Computed values

| Formula | Space group | Case | Method | Result | experiment |
|---|---|---|---|---|---|
| tetragonal MoTaW₂ | P4/mmm | on the lattice of TiTaW2 | PBE+rVV10L | density of states within about 0.2 eV of the Fermi energy 0.383 states/eV per atom; ⟨v_F⟩ 7.619 10⁵ m/s | - |
| fcc copper | - | - | DFT (PBE) | density of states within about 0.2 eV of the Fermi energy 0.304 states/eV per atom; ⟨v_F⟩ 10.91 10⁵ m/s; free-carrier plasma energy averaged over all directions 8.939 eV; orientation-averaged ρλ product 6.758 10⁻¹⁶ Ω m² | plasma energy = 9 eV (approximate, Drude plasma energy) |
| rock-salt niobium carbide | - | at 5 GPa | DFT (r2SCAN) | density of states within about 0.2 eV of the Fermi energy 0.340 states/eV per atom; ⟨v_F⟩ 8.704 10⁵ m/s | - |
| B19 WIr | Pmma | +0.75% biaxial strain in the (001) plane | DFT (r2SCAN) | density of states within about 0.2 eV of the Fermi energy 0.587 states/eV per atom; ⟨v_F⟩ 6.024 10⁵ m/s; free-carrier plasma energy averaged over all directions 6.614 eV; orientation-averaged ρλ product 7.610 10⁻¹⁶ Ω m²; strain energy 3.895 meV per atom; mean in-plane normal stress in the tension-positive convention 5.528 GPa | - |
| TaVMoP3 | P3m1 | on the lattice of TaNbMoP3 | DFT (r2SCAN) | density of states within about 0.2 eV of the Fermi energy 0.435 states/eV per atom; free-carrier plasma energy averaged over all directions 3.086 eV; Drude ħω_p (ab-plane component) 3.197 eV; free-carrier plasma energy in the c direction 2.851 eV; orientation-averaged ρλ product 19.47 10⁻¹⁶ Ω m²; in-plane ρλ product 17.08 10⁻¹⁶ Ω m² | - |
| tetragonal dimolybdenum nitride | P4₂/mnm | - | DFT (PBEsol) | density of states within about 0.2 eV of the Fermi energy 0.701 states/eV per atom; free-carrier plasma energy averaged over all directions 4.090 eV; Drude ħω_p (ab-plane component) 3.621 eV; free-carrier plasma energy in the c direction 4.896 eV; orientation-averaged ρλ product 10.76 10⁻¹⁶ Ω m²; in-plane ρλ product 13.53 10⁻¹⁶ Ω m² | - |
| Pt | Fm-3m | - | DFT (PBEsol) | density of states within about 0.2 eV of the Fermi energy 1.784 states/eV per atom; ⟨v_F⟩ 4.312 10⁵ m/s; free-carrier plasma energy averaged over all directions 8.883 eV; orientation-averaged ρλ product 3.454 10⁻¹⁶ Ω m² | plasma energy = 5.15 eV (Drude fit by eye to infrared optical constants) |
| cubic TaCo₃ | Pm3̄m | on the lattice of TaIr3 | DFT (PBEsol) | density of states within about 0.2 eV of the Fermi energy 1.091 states/eV per atom; ⟨v_F⟩ 1.942 10⁵ m/s; spin polarization near the Fermi level -89.24 %; highest spin magnetic moment among all atomic sites 0.809 μ_B | - |
| Ca3SiN | Pm-3m | on the lattice of Ca3GeN | DFT (PBEsol) | density of states within about 0.2 eV of the Fermi energy 0.761 states/eV per atom; free-carrier plasma energy averaged over all directions 2.841 eV; orientation-averaged ρλ product 18.59 10⁻¹⁶ Ω m² | - |
| RuNi | P-3m1 | - | LDA (VWN) | density of states within about 0.2 eV of the Fermi energy 1.432 states/eV per atom; ⟨v_F⟩ 2.784 10⁵ m/s | - |
| B19 MoIr | Pmma | - | DFT (PBEsol) | density of states within about 0.2 eV of the Fermi energy 0.670 states/eV per atom; ⟨v_F⟩ 5.757 10⁵ m/s; free-carrier plasma energy averaged over all directions 6.966 eV; orientation-averaged ρλ product 6.678 10⁻¹⁶ Ω m² | - |
| rock-salt ScAs | Fm-3m | at 5 GPa | DFT (PBE) | density of states within about 0.2 eV of the Fermi energy 0.135 states/eV per atom | - |
| tetragonal MoPd₃ | I4/mmm | on the lattice of NbPd3 | LDA (VWN) | density of states within about 0.2 eV of the Fermi energy 0.810 states/eV per atom; ⟨v_F⟩ 3.574 10⁵ m/s | - |
| tetragonal RuCoSi₂ | P4/mmm | - | DFT (r2SCAN) | density of states within about 0.2 eV of the Fermi energy 0.423 states/eV per atom; ⟨v_F⟩ 4.058 10⁵ m/s; free-carrier plasma energy averaged over all directions 4.398 eV; Drude ħω_p (ab-plane component) 4.866 eV; free-carrier plasma energy in the c direction 3.264 eV; orientation-averaged ρλ product 13.03 10⁻¹⁶ Ω m² | - |
| hexagonal LaZn₅ | P6/mmm | - | DFT-LDA | density of states within about 0.2 eV of the Fermi energy 0.389 states/eV per atom | - |
| δ-AuSn | - | - | RPBE | density of states within about 0.2 eV of the Fermi energy 0.315 states/eV per atom; ⟨v_F⟩ 11.54 10⁵ m/s | - |